Computed values

Experiment gives Ga0.5In0.5P (alloy, F-43m) at ambient pressure a highest zone-centre phonon of 372 cm⁻¹ (infrared transmission). CuAu-ordered Ga<sub>0.5</sub>In<sub>0.5</sub>P (space group P-4m2) (pressure: 1.5 GPa) was studied in GFN1-xTB (tight binding) (remark: without LO-TO splitting), where its highest phonon wavenumber at q = 0 (without LO–TO splitting) equals 345 cm^-1. Within MACE-MPA-0 (machine-learned potential), PbTiTe<sub>3</sub> (space group Amm2) (remark: doubtful: it relaxed to a cell whose proportions differ from the given one's by over 8%) is found to have a heat of formation of -0.36 eV/atom. Ga<sub>3</sub>SbTe<sub>6</sub> (space group R3m) was studied in PET-MAD-S 1.6 (machine-learned potential) (remark: doubtful: it includes the strain energy of another functional's geometry), where its heat of formation equals -0.19 eV/atom. Within DFT (LDA), YAl3N4 (space group Pm-3m) is found to have an isotropic shear modulus μ (Hill approximation) of 173.8 GPa, an isotropic Young's modulus in the Voigt–Reuss–Hill (VRH) scheme of 414.2 GPa, a stiffness matrix element C11 of 408.0 GPa, a stiffness matrix element C12 of 131.2 GPa and a stiffness matrix element C44 of 202.5 GPa. GaAlB<sub>2</sub>N<sub>4</sub> (space group Amm2) (uniaxially strained by +1% along [100]) was studied in DFT (LDA), where its orientationally averaged effective hole mass (harmonic average) equals 0.624 m₀. Within vdW-DF, PbZrO<sub>3</sub> (space group Amm2) (-3% biaxial strain in (001), no Poisson relaxation) is found to have a theoretical energy band gap of 2.85 eV. ordered Si<sub>0.25</sub>Ge<sub>1.75</sub>Mo (space group Pm) was studied in DFT-r2SCAN, where its average volume per atom equals 15.5 A^3/atom. Within PET-OMAD-S+D3(BJ) (machine-learned potential), ordered WS<sub>1.25</sub>Se<sub>0.75</sub> (space group Pm) (+0.5% isotropic strain within the (001) plane) is found to have an average volume per atom of 17.5 A^3/atom.